DFT results

formula & symmetry & experimental value & method & V/N [Å³/atom] \\
\hline
HfN (hafnium nitride) & P6$_{3}$/mmc & HfN (Fm-3m): volume = 11.53 Å³/atom (diffraction) & DFT (PBEsol) & 11.4 \\